{"compound": "SrPbHfTiO6", "space_group": "Pm", "system": "6 GPa", "method": "r²SCAN", "unit-cell parameter a [Å]": 4.001, "lattice parameter b [Å]": 3.976, "lattice constant c [Å]": 7.996, "crystallographic density D_x [g/cm3]": 8.055, "mean nearest-neighbour distance [Å]": 2.056, "Sr-site bond length averaged over the 4 nearest neighbours [Å]": 2.656}
{"compound": "B2 MgAu", "space_group": "Pm-3m", "system": "+1.5% biaxial strain in the (111) plane", "method": "PBE", "unit-cell parameter a [Å]": 3.326, "crystallographic density D_x [g/cm3]": 9.986, "mean nearest-neighbour distance [Å]": 2.835, "shortest Au–X distance (X in the first shell) [Å]": 2.835, "longest center-to-vertex distance in the Au coordination polyhedron [Å]": 2.896, "out-of-plane strain normal to (111) [%]": -0.909, "measured": "unstrained MgAu (CsCl type, Pm-3m): a = 3.259 Å"}
{"compound": "CdMn3Se4", "space_group": "P3m1", "system": "(0001) biaxial strain, ε = +1.6%", "method": "PBE", "unit-cell parameter a [Å]": 4.322, "lattice constant c [Å]": 13.49, "crystallographic density D_x [g/cm3]": 4.513, "mean nearest-neighbour distance [Å]": 2.583, "shortest Se–X distance (X in the first shell) [Å]": 2.553, "longest center-to-vertex distance in the Se coordination polyhedron [Å]": 2.691}
{"compound": "La3Sn4", "space_group": "Cmcm", "system": "-0.75% strain applied along the [010] axis", "method": "PBE", "unit-cell parameter a [Å]": 4.594, "lattice parameter b [Å]": 11.90, "lattice constant c [Å]": 16.05, "crystallographic density D_x [g/cm3]": 6.747, "mean nearest-neighbour distance [Å]": 3.145, "shortest La–X distance (X in the first shell) [Å]": 3.225, "measured": "La3Sn4 (Cmcm): a = 4.514, b = 11.904, c = 15.838 Å (single crystal, single-crystal X-ray diffraction, on the paper's own axes)"}